DFT results

Formula	Space group	Case	Functional	Remark	Result	experiment
ordered Ga₀.₅Al₀.₅Te	P6̄m2	-	r2SCAN+D3(BJ)	-	lowest optical phonon at the zone centre (negative if imaginary) 17.29 cm⁻¹	-
LaAuIn₅	P4/mmm	-	SevenNet-l3i5 (machine-learned potential)	-	volume 26.3 Å³ per atom	-
SrMg5As4	P-3m1	-	PBEsol	doubtful	mean electronic relative permittivity 9.951; mean lattice thermal conductivity at 300 K 2.404 W/(m K); lattice thermal conductivity across the c axis at 300 K 2.342 W/(m K); lattice thermal conductivity along the c axis at 300 K 2.528 W/(m K); mean lattice thermal conductivity at 300 K with a single isotope of each element 2.420 W/(m K); long-wavelength refractive index (mean over directions) 3.155	-
α-SnS	Pnma	-	CAM-B3LYP	-	calculated band gap 3.89 eV	band gap 1.07 eV (orthorhombic, ceramic)
Si₃Ge₂Sn	I4̄m2	uniaxial strain ∥ [001]: +2.4%, transverse dimensions constant	LDA (VWN)	-	calculated smallest direct gap 0.177 eV	-
Hf₃ZrIn₂C₂	P3m1	-	MACE-MPA-0 (machine-learned potential)	-	lowest optical phonon at the zone centre (negative if imaginary) 49.33 cm⁻¹	-
Zr₂Ir₃Al₂	R3̄m	-	PBEsol	-	formation energy -0.79 eV per atom	-
Sc₂InAl₃N₆	P3̄m1	(0001) biaxial strain, ε = -0.8%	PET-OMAD-S (machine-learned potential)	-	mean lattice thermal conductivity at 300 K 13.87 W/(m K); lattice thermal conductivity across the c axis at 300 K 15.04 W/(m K); lattice thermal conductivity along the c axis at 300 K 11.53 W/(m K); mean lattice thermal conductivity at 300 K with a single isotope of each element 13.88 W/(m K)	-
BaPbC₄N₄S₄	C2	-	TASK	doubtful	hole mass (harmonic mean over directions) 2.049 m_e	-
HfPdAgAl	F-43m	-	PET-OMAD-S (machine-learned potential)	-	volume 16.6 Å³ per atom	-
PtGaSi	F-43m	-	RPA@r2SCAN	-	formation energy -0.48 eV per atom	-
CoNi2Cu3Sn6	R-3	-	r2SCAN	-	volume 17.7 Å³ per atom	-
Rb2SeO2F4	I4/mmm	-	r2SCAN	-	static dielectric constant 5.0	-
InAlPSb	Pmc2₁	-	HISS+SOC	-	hole mass (harmonic mean over directions) 0.234 m_e; shear modulus (Hill average) 36.42 GPa; Young's modulus (Hill average) 92.69 GPa; highest zone-centre vibration of the computed cell 438.6 cm⁻¹; Poisson's ratio (Hill average) 0.273; Vickers hardness (empirical estimate) 5.499 GPa	-
Cs2Li4Br5Cl	I-42m	-	r2SCAN	doubtful	hole mass (harmonic mean over directions) 1.899 m_e	-
Li4Sr3SnSiN6	Cm	-	LDA	doubtful: it includes the strain energy of another functional's geometry	formation energy -0.90 eV per atom	-